| Crystal | Space group | Case | Theory | Remark | Result | measured |
|---|---|---|---|---|---|---|
| hexagonal close-packed Ni | - | substitutional Sn impurity, on 1 of 36 sublattice sites | DFT (PBEsol) | - | substitutional energy -0.2 eV | - |
| Ti3V2CN4 | I4mm | neutral V vacancy (next to 6 N), 50-atom cell, from the pure elements | PET-MAD-S 1.6 (machine-learned potential) | - | E_f 1.4 eV | - |
| TiSnTaS6 | Cm | sheet, number of layers: 1 | r2SCAN+D3(BJ) | - | cleaving energy 0.4 J m⁻² | - |
| PdAg3(100) | Pmmn | 11.6-Å-thick slab | r2SCAN meta-GGA | - | surface energy γ 1.0 J m⁻² | - |
| ScNiGa2(001) | Cmcm | 12.8-Å-thick slab | DFT (PBEsol) | - | calculated E_gap 0.0 eV | - |
| Mo3Co2NiSi3(11-20) | P3m1 | 3.8-Å-thick slab | r2SCAN meta-GGA | - | surface energy γ 1.9 J m⁻² | - |
| ordered Hf0.75Zr0.25Fe(110) | P4/mmm | 6.6-Å-thick slab | DFT (PBEsol) | - | vacuum work function 4.3 eV | - |
| YSc2Ir3(101) | P4/mmm | 12.3-Å-thick slab | PET-OMat-S (machine-learned potential) | - | surface energy γ 1.9 J m⁻² | - |
| Zr2AlSi2(100) | Immm | 7.7-Å-thick slab | r2SCAN meta-GGA | - | vacuum work function 4.2 eV | - |
| BaZn2Sb2 | P4/nmm | - | DFT (PBEsol) | - | formation energy from the elements -0.5 eV/atom | - |
| ordered PbS0.2Te0.8 | R-3m | - | DFT (PBEsol) | without LO-TO splitting | maximum zone-center phonon frequency (no LO-TO splitting) 181 cm⁻¹ | - |
| SrMnF6 | R-3m | - | HISS | - | calculated E_gap 6.3 eV | - |
| Fe12CoNiPt2 | I4/mmm | - | SCAN | - | DOS near EF (about ±0.4 eV) 0.599 states/eV per atom; electron spin polarization in an energy window around EF -55.81 %; largest local magnetic moment (spin contribution) 2.998 μ_B | - |
| BaV3O8 | P21/m | Pd substituting for V (site 3 of 3), 1 in 12 | r2SCAN+D3(BJ) | - | total spin magnetic moment of the cell 3 μ_B; largest local magnetic moment (spin contribution) 0.685 μ_B | - |
| FeSbTe | Pnma | - | DFT-LDA | not the ground state | DOS near EF (about ±0.4 eV) 1.173 states/eV per atom; electron spin polarization in an energy window around EF -42.02 %; largest local magnetic moment (spin contribution) 1.848 μ_B | - |
| TaTe4 | C2/c | Zn dopant on a Ta site, on 1 of 6 sublattice sites | DFT (PBEsol) | - | a-axis length 9.223 Å; unit cell dimension b 9.191 Å; length of lattice vector c 6.906 Å; average bond length at the dopant site (8 nearest neighbors) 2.897 Å; ΔV/V (per-atom volumes) 1.752 % | - |
| CaIn6Ga | P4/mmm | neutral interstitial B atom, 32-atom host supercell | r2SCAN+SOC | - | DOS near EF (about ±0.4 eV) 0.418 states/eV per atom | - |
| Sc2BiS | R-3m | Cl dopant on a S site, on 1 of 7 sublattice sites | PET-MAD-S 1.6 (machine-learned potential) | - | substitutional energy 1.3 eV | - |
| MgCu2Zn4(0001) | R-3m | 18.5-Å-thick slab | r2SCAN meta-GGA | - | surface energy γ 1.1 J m⁻² | - |
| rhombohedral Ba2BiTaO6 | - | - | r2SCANh | - | calculated maximum bandgap in the neighbourhood of the Fermi energy 3.554 eV; calculated HOMO-LUMO gap 3.554 eV | Ba2BiTaO6 (R-3): band gap = 3.2 eV (film, 40 nm, optical absorption) |
| Sc4AsS3 | I4/mmm | neutral Sc monovacancy (next to 1 As and 5 S), 32-atom cell, μi = μi(pure element) | r2SCAN+rVV10 | - | E_f 1.6 eV | - |
| Be2La2O5 | C2/c | N dopant on an O site (site 3 of 4), on 1 of 20 sublattice sites | HSE06 hybrid DFT | - | calculated maximum bandgap in the neighbourhood of the Fermi energy 3.164 eV; calculated HOMO-LUMO gap 2.145 eV; total spin magnetic moment of the cell 1 μ_B; largest local magnetic moment (spin contribution) 0.556 μ_B | - |
| Cs2IrOCl5 | Cmcm | (001) surface, 12.9 Å film | DFT (PBEsol) | - | IP 6.1 eV | - |
| Ni3GaTe2 | - | Sn dopant on a Ga site in a sheet, 11.1% Sn doping | r2SCAN meta-GGA | - | DOS near EF (about ±0.4 eV) 0.585 states/eV per atom | - |
| FeVO4 | I-4m2 | neutral Fe-on-V antisite, 24-atom cell | DFT (PBEsol) | - | total spin magnetic moment of the cell 2.998 μ_B; largest local magnetic moment (spin contribution) 3.350 μ_B | - |
| Cd2SnSi2O8 | C2/m | F dopant on an O site (site 2 of 4), on 1 of 16 sublattice sites | HLE16 | - | calculated maximum bandgap in the neighbourhood of the Fermi energy 1.350 eV; calculated HOMO-LUMO gap 0.000 eV | - |
| Ca2AuO2Br(11-20) | R-3m | 5.7-Å-thick slab | r2SCAN+D4 | - | calculated minimum direct band gap 2.427 eV | - |
| Pd2SnSe3 | P-3 | - | DFT-LDA | - | DOS near EF (about ±0.4 eV) 0.497 states/eV per atom | - |
| C11b MoGe2(100) | - | 6.6-Å-thick slab | HSE06 hybrid DFT | - | DOS near EF (about ±0.2 eV) 0.595 states/eV per atom | - |
| MnNiGe(001) | Pnma | 14.0-Å-thick slab | r2SCAN meta-GGA | - | DOS near EF (about ±0.2 eV) 0.566 states/eV per atom; electron spin polarization in an energy window around EF -26.76 %; largest local magnetic moment (spin contribution) 4.061 μ_B | - |
| Rb2ZrBr6 | - | (111) film, ca. 12 Å thick, in the ordered crystal's own setting, outermost Rb sites occupied by Cs | HISS | - | conduction band minimum below the vacuum level 2.9 eV | - |
| ZnTiF6 | Fm-3m | neutral Ti-on-Zn antisite, 32-atom host supercell | r2SCAN meta-GGA | - | mean radial displacement of the defect's first coordination shell (positive outward) -0.059 Å; maximum host-atom displacement Δr_max 0.059 Å | - |